At the GGA-PBEsol level, TaAlSi (P21/m) (+0.75% biaxial strain in the (010) plane) shows a volume of 15.4 Å³ per atom.

According to r²SCAN, Hf3Co2NiSi3 (P3m1) has a volume of 16.0 Å³ per atom.

At the r²SCAN level, TaNb5W4Mo2 (I4mm) shows a volume of 16.8 Å³ per atom.

At the BEEF-vdW level, CsNaTlBi (R3m) shows a volume of 45.4 Å³ per atom.

According to r²SCAN, HfFe5 (F-43m) has a volume of 13.3 Å³ per atom.

According to GGA-PBEsol, Au3Ni4 (C2/m) has a volume of 13.3 Å³ per atom.

At the PET-OMAD-S (machine-learned potential) level, hexagonal Ti3Sn (ε_biax = +2% in the (0001) plane) shows a volume of 17.8 Å³ per atom.

According to HSE, Be2Zn2TeS3 (Cm) has a volume of 19.1 Å³ per atom.

According to r²SCAN, filled skutterudite LaOs4As12 (external pressure of 6 GPa) has a volume of 17.9 Å³ per atom.

According to PET-OMat-S (machine-learned potential), Zr5BSn3 (P6_3/mcm) (uniaxial strain ε = +0.5% along [1-100]) has a volume of 20.6 Å³ per atom.

According to r²SCAN, NbSn2 (Fddd) (ε_biax = -0.8% in the (001) plane) has a volume of 22.3 Å³ per atom. In experiments on unstrained NbSn2 (Fddd), the volume is 22.12 Å³/atom (diffraction).

At the PET-OMAD-S (machine-learned potential) level, GeSiO4 (P-42_1m) (ε_biax = +0.8% in the (001) plane) shows a volume of 8.7 Å³ per atom.

According to SevenNet-0 (machine-learned potential), CeAuOS (Cmme) has a volume of 18.3 Å³ per atom.

According to MACE-MPA-0 (machine-learned potential), BeCu2SiTe4 (I-42m) has a volume of 25.8 Å³ per atom.

At the PET-OMAD-S (machine-learned potential) level, Cd2Al2SiGeO8F2 (C2) (uniaxial strain ε = -2.4% along [010]) shows a volume of 10.9 Å³ per atom.

At the HISS level, NbCo6Ni5 (Cmmm) (remark: doubtful: the cell isn't fully relaxed) shows a volume of 12.8 Å³ per atom.

At the vdW-DF3-opt1 level, Hf2ZrSe3Te3 (P3m1) shows a volume of 26.9 Å³ per atom.

According to r²SCAN, anatase TiO2 (I41/amd) (-1.5% uniaxial strain along [100]) has a volume of 11.4 Å³ per atom. In experiments on unstrained TiO2 (I41/amd), the volume is 11.17 Å³/atom (diffraction).

According to MS-B86bl, PdAuSn4 (P4/mmm) has a volume of 23.8 Å³ per atom.

According to MACE-MPA-0 (machine-learned potential), Cs2Na2HfTe4 (C222) has a volume of 44.6 Å³ per atom.

According to LDA, CaSn2Te3 (P-3m1) (-2% biaxial strain in the (0001) plane) has a volume of 30.2 Å³ per atom.

At the r2SCAN+D3(BJ) level, BSe (R-3m) (external pressure of 2 GPa) shows a volume of 15.4 Å³ per atom.

At the r²SCAN level, chalcopyrite CdGeAs2 (I-42d) shows a volume of 25.2 Å³ per atom.

At the HSE level, Pb5STe2Se2 (Imm2) (uniaxial strain ε = +1.5% along [010]) shows a volume of 31.3 Å³ per atom.

At the GGA-PBEsol level, Cd2ZnS2Se (Cmc2_1) shows a volume of 23.9 Å³ per atom.

At the rev-vdW-DF2 level, Ag2SnCl6 (R-3) (ε_biax = -3% in the (0001) plane) shows a volume of 23.3 Å³ per atom.

At the HSE level, Mg3Sn3Se2Te4 (C2/m) (uniaxial strain ε = +2% along [001]) shows a volume of 28.1 Å³ per atom.

According to r²SCAN, Sr3LaTa2Fe2O12 (P1) (ferromagnetic) has a volume of 12.7 Å³ per atom.

According to BEEF-vdW, AgSn2Sb (P4/mmm) has a volume of 28.5 Å³ per atom.

At the GGA-PBEsol level, Ag9Al5In (R3) shows a volume of 18.1 Å³ per atom.

According to GGA-PBEsol, Ta3V3N10 (Amm2) (-0.5% biaxial strain in the (001) plane) has a volume of 11.5 Å³ per atom.

At the rev-vdW-DF2 level, V5S4Se6 (P3m1) (-3.6% uniaxial strain along [1-100]) shows a volume of 18.1 Å³ per atom.